HSE06@PBE gives SnGe3Si2N8 (Pm) a theoretical lowest direct band-gap energy E_dir of 3.745 eV.
PBEsol+D3(BJ) predicts that Bi3Sb (R3m) has an atomic volume of 32.2 Å³/atom.
r2SCAN gives beta-AlLi (Fd-3m) (at 4 gigapascals) an average DOS within approximately ±0.2 eV of the Fermi level of 0.120 states/eV per atom and a melting point of 1211 K. When AlLi (Fd-3m) at ambient pressure is measured, the melting point is 718 °C.
r2SCAN predicts that AlO3Y (R-3c) (+1.5% equibiaxial strain in (0001)) has a frequency of the lowest Γ-point optical mode (negative values denote imaginary frequencies) of 67.35 cm⁻¹.
PBE gives CaMgGe (F-43m) a directional harmonic mean hole mass ⟨1/mh*⟩⁻¹ of 1.014 m₀.
PET-OMAD-S (machine-learned potential) gives CsCl-type LaZn (Pm-3m) (-3% equibiaxial strain in (111)) an atomic volume of 24.0 Å³/atom. As measured, unstrained LaZn (Pm-3m) has a volume of 26.37 Å³/atom (diffraction).
SCAN gives C3Ge3Si4Sn2 (Cm) (+1.2% equibiaxial strain in (010)) (remark: doubtful) an average DOS within approximately ±0.4 eV of the Fermi level of 0.157 states/eV per atom.
SCAN gives Ge4HfN8Si (R3m) (+0.8% equibiaxial strain in (10-10)) a theoretical electronic band gap of 2.14 eV.